First-principles data

ZrCoBi in F-43m / Boltzmann equation in r2SCAN / fractional contribution of intermode tunnelling to κph at room temperature from the phonon Boltzmann equation in r2SCAN 0.00 % / κL anisotropy (max/min) at room temperature from the r²SCAN phonon BTE 1.00 / minimum principal component of κph(300 K) from the BTE at the r²SCAN level 17.20 W m⁻¹ K⁻¹ / mean relative spectral width of the phonon modes at room temperature from Boltzmann transport theory at the r²SCAN level 0.50 % / orientationally averaged κ_lat at room temperature from r2SCAN 17.2 W m⁻¹ K⁻¹; vs measured: thermal conductivity 8.9 W/(m K) (polycrystal, 295 K, less the electrons' part, laser flash)
VGaSi in Cmcm / r2SCAN+D4 / formation energy -0.35 eV/atom
Zr3O4 in Amm2 / DFT-PBEsol / formation energy -3.02 eV/atom
LiVO3 in R3c / DFT-PBEsol / net magnetization 0.00 μB/atom
YOs₂Ge₂ in I4/mmm, gap: HSE06 / Meep, on PBEsol / reticle-induced offset in best focus between two pitches 5.2 nm / dense-line contrast of the mask 96.8 %
Zn3InNS3 in R3m / HSE06 with spin-orbit coupling where it matters, over all directions / electron band mass 0.18 m_e
La8Pt3Te5 in R-3m / r2SCAN, for the best-conducting or the mean polarisation (remark: above a zero of ε1 at 1.22 eV that is too damped to count) / ħω_p of the lowest plasmon (most conductive polarisation or polarisation average) 12.90 eV
YNbN₂ in P6₃/mmc, temperature: 300 / DFT (r2SCAN) (remark: without scattering by electrons) / lattice thermal conductivity along the most conductive direction at room temperature (BTE, r2SCAN) 92.68 W m⁻¹ K⁻¹ / lattice contribution to the thermal conductivity at room temperature (directional average, single isotope per element, r2SCAN + BTE) 80.87 W m⁻¹ K⁻¹ / κL along a at room temperature (BTE, r2SCAN) 92.68 W m⁻¹ K⁻¹ / b-axis lattice thermal conductivity at room temperature from the Boltzmann transport equation with r2SCAN 92.68 W m⁻¹ K⁻¹ / c-axis κ_lat at room temperature from first-principles Boltzmann transport (r²SCAN) 57.17 W m⁻¹ K⁻¹
Zr₂TiN in Immm / DFT (r2SCAN) / calculated density 5.99 g/cm^3 / formation energy with respect to competing phases 31 meV/atom / cohesion energy 6.25 eV/atom / Fermi-level density of states 0.60 per eV per atom
Ca2ZnC6 in P-3m1, spin-orbit: if heavy / isotropic Eliashberg theory in r2SCAN / superconducting critical temperature Tc from the isotropic Eliashberg equations 0.1 K
CsK₈Br(112) surface in I4/mmm / r2SCAN+rVV10 / specific surface energy 0.15 J m-2
ZnTi2N3 in C2/m / DFT (r2SCAN) / formation energy -1.27 eV/atom
Ti₄GaC₃ MAX phase / r2SCAN, from the Fermi surface / mean plasma frequency 3.13 eV
Zn₃WN₄ in Pmn2₁ / DFT (r2SCAN) / formation energy -0.42 eV/atom
MgIn₄ON₄ in Cmc2₁ / r2SCAN+rVV10 / G 52 GPa / elastic modulus 137 GPa
CdBe₂Te₃ in Cc / r2SCAN+rVV10 / formation energy -0.46 eV/atom
Be₂Si₇S₁₆(100) surface in I-42m / DFT (r2SCAN) / specific surface energy 0.09 J m-2
GeSb₂Te in R3m, temperature: 300 / r2SCAN+rVV10 / c-axis κ_lat at room temperature from first-principles Boltzmann transport (r²SCAN) 1.02 W m⁻¹ K⁻¹
LiNiPO₄ in Imma / r2SCAN+U / calculated density 4.31 g/cm^3 / formation energy with respect to competing phases 56 meV/atom
Au₂MoO₄ in C222 / r2SCAN+rVV10 / calculated bandgap 0.00 eV
SrIrO₃ in Cmcm / hybrid DFT (HSE06) / largest atom-resolved magnetic moment 0.47 μ_B / saturation magnetic polarisation Js 0.00 T
LaBiAl₂O₆ in R3 / hybrid DFT (HSE06) / calculated bandgap 4.61 eV
Ba7SrCaSi12O15(CN2)6N8 in P1 / PBE0 / volume per atom 15.1 A^3/atom
CdZnSiTe4 in I-4 / r2SCANh / formation energy -0.37 eV/atom